{"formula": "Al3GaN3P", "sg": "Amm2", "xc": "HSE06", "theoretical energy gap [eV]": 0.38}
{"formula": "Zn2CdMg2Se5", "sg": "R3m", "case": "same cell size and shape as Mg2CdZn2S5", "xc": "r²SCAN", "theoretical energy gap [eV]": 2.25}
{"formula": "HgZn2Se3", "sg": "I212121", "xc": "HISS", "theoretical energy gap [eV]": 0.84}
{"formula": "Zn3CdSeTe3", "sg": "R3m", "case": "at p = 8 GPa", "xc": "HSE06", "theoretical energy gap [eV]": 2.24}
{"formula": "Mn2Fe4AlIn5", "sg": "I4/mmm", "xc": "HSE12", "remark": "doubtful: it relaxed to a cell whose proportions differ from the given one's by over 8%", "theoretical energy gap [eV]": 0.00}
{"formula": "HfTiC2", "sg": "R-3m", "case": "same cell size and shape as TiVC2", "xc": "LAK", "theoretical energy gap [eV]": 0.00}
{"formula": "germanium oxide", "sg": "Pna21", "xc": "ωB97X", "theoretical energy gap [eV]": 10.68, "experimental value": "GeO2 (rutile, P42/mnm): band gap = 4.6 eV (single crystal, spectroscopic ellipsometry)"}
{"formula": "diiron silicide", "sg": "P-3m1", "case": "+1% equibiaxial strain in (0001), other strain components zero", "xc": "LDA", "theoretical energy gap [eV]": 0.00}
{"formula": "GaInPAs", "sg": "R3m", "xc": "r²SCAN", "theoretical energy gap [eV]": 0.43}
{"formula": "CdAu2GeSe2Te2", "sg": "Fmm2", "case": "same cell size and shape as Ag2CdGeSe2Te2", "xc": "EV93", "theoretical energy gap [eV]": 0.00}
{"formula": "PdCa2O4", "sg": "Cmmm", "xc": "vdW-DF3-opt2", "theoretical energy gap [eV]": 0.99}
{"formula": "NbTaSi4", "sg": "Cm", "xc": "HSE06", "theoretical energy gap [eV]": 0.00}
{"formula": "NiCoZrSi2", "sg": "I-4m2", "xc": "MS-PBEl", "theoretical energy gap [eV]": 0.00}
{"formula": "SnCaF6", "sg": "P312", "case": "at p = 4 GPa", "xc": "QSGW", "theoretical energy gap [eV]": 11.93}
{"formula": "Al2Ru2La", "sg": "I4/mmm", "case": "same cell size and shape as LaRu2Ga2", "xc": "r²SCAN", "theoretical energy gap [eV]": 0.00}
{"formula": "GeSi2", "sg": "Imma", "case": "+1% uniaxial deformation along [010]", "xc": "r2SCAN0", "theoretical energy gap [eV]": 1.75}
{"formula": "Zn2PtTi3", "sg": "P4mm", "xc": "HSE03", "theoretical energy gap [eV]": 0.00}
{"formula": "GaCuBr4", "sg": "C2", "xc": "HSE06", "theoretical energy gap [eV]": 3.50}
{"formula": "tetragonal scheelite bismuth orthovanadate", "xc": "LDA", "theoretical energy gap [eV]": 2.03}
{"formula": "ZnCu2Mg3Si2", "sg": "P3m1", "case": "same cell size and shape as Mg3Ir2ZnSi2", "xc": "r²SCAN", "theoretical energy gap [eV]": 0.00}
{"formula": "Al5In2Sb7", "sg": "I-4m2", "xc": "PBEsol", "theoretical energy gap [eV]": 0.84}
{"formula": "Cd4CaSe4Te", "sg": "Cm", "xc": "HSE06", "theoretical energy gap [eV]": 0.66}
{"formula": "ZrHfLa2O7", "sg": "Cm", "case": "at p = 10 GPa", "xc": "PBEsol", "theoretical energy gap [eV]": 3.05}
{"formula": "AuGaSe2", "sg": "R-3m", "case": "on the lattice of AuAlSe2", "xc": "TASK", "theoretical energy gap [eV]": 0.89}